DFT results

Formula & Symmetry & Functional & Result & observed \\
\hline
tetragonal Pt$_{2}$Si & I4/mmm & a learned potential, quasi-harmonic to first order, on a structure that the potential relaxed and DFT didn't & direction-averaged linear CTE at 300 K (MLIP) 7.8 ×10⁻⁶ K⁻¹; mean α$_{L}$ (ML potential, 300–1000 K) 8.4 ×10⁻⁶ K⁻¹; Grüneisen parameter γ at 300 K (MLIP) 2.18; constant-volume temperature derivative of pressure at 300 K from a machine-learned force field 5.43 MPa/K; lattice thermal expansion coefficient (1/a)(da/dT) at 300 K with an ML potential 3.5 ×10⁻⁶ K⁻¹; linear thermal expansivity parallel to b at T = 300 K (machine-learned force field) 3.5 ×10⁻⁶ K⁻¹ & - \\
YAP (YAlO$_{3}$) & - & a learned potential, quasi-harmonic to first order, on a structure that the potential relaxed and DFT didn't & direction-averaged linear CTE at 300 K (MLIP) 6.5 ×10⁻⁶ K⁻¹; mean α$_{L}$ (ML potential, 300–1000 K) 8.3 ×10⁻⁶ K⁻¹; Grüneisen parameter γ at 300 K (MLIP) 1.39; constant-volume temperature derivative of pressure at 300 K from a machine-learned force field 4.06 MPa/K; lattice thermal expansion coefficient (1/a)(da/dT) at 300 K with an ML potential 2.7 ×10⁻⁶ K⁻¹; linear thermal expansivity parallel to b at T = 300 K (machine-learned force field) 8.0 ×10⁻⁶ K⁻¹ & linear thermal expansion coefficient = 9 10⁻⁶/K (perovskite, single crystal) \\
orthorhombic Ir$_{4}$ZnAl$_{3}$ & Pmmm & a learned potential, quasi-harmonic to first order, on a structure that the potential relaxed and DFT didn't & direction-averaged linear CTE at 300 K (MLIP) 7.4 ×10⁻⁶ K⁻¹; mean α$_{L}$ (ML potential, 300–1000 K) 8.0 ×10⁻⁶ K⁻¹; Grüneisen parameter γ at 300 K (MLIP) 1.91; constant-volume temperature derivative of pressure at 300 K from a machine-learned force field 5.34 MPa/K; lattice thermal expansion coefficient (1/a)(da/dT) at 300 K with an ML potential 7.3 ×10⁻⁶ K⁻¹; linear thermal expansivity parallel to b at T = 300 K (machine-learned force field) 7.6 ×10⁻⁶ K⁻¹ & - \\
ZnAl$_{2}$O$_{4}$ spinel & Fd$\bar{3}$m & a learned potential, quasi-harmonic to first order, on a structure that the potential relaxed and DFT didn't & direction-averaged linear CTE at 300 K (MLIP) 5.3 ×10⁻⁶ K⁻¹; mean α$_{L}$ (ML potential, 300–1000 K) 7.2 ×10⁻⁶ K⁻¹; Grüneisen parameter γ at 300 K (MLIP) 1.15; constant-volume temperature derivative of pressure at 300 K from a machine-learned force field 3.39 MPa/K; lattice thermal expansion coefficient (1/a)(da/dT) at 300 K with an ML potential 5.3 ×10⁻⁶ K⁻¹; linear thermal expansivity parallel to b at T = 300 K (machine-learned force field) 5.3 ×10⁻⁶ K⁻¹ & linear thermal expansion coefficient = 10.7 10⁻⁶/K (polycrystal, 343 to 1873 K, dilatometry), Grüneisen parameter = 1.39 (spinel, powder, X-ray diffraction), linear thermal expansion coefficient = 5.95 10⁻⁶/K (gahnite, 313 K) \\
monoclinic K$_{2}$TeBr$_{6}$ & - & a learned potential, quasi-harmonic to first order, on a structure that the potential relaxed and DFT didn't & direction-averaged linear CTE at 300 K (MLIP) 39.5 ×10⁻⁶ K⁻¹; Grüneisen parameter γ at 300 K (MLIP) 1.37; constant-volume temperature derivative of pressure at 300 K from a machine-learned force field 1.70 MPa/K & - \\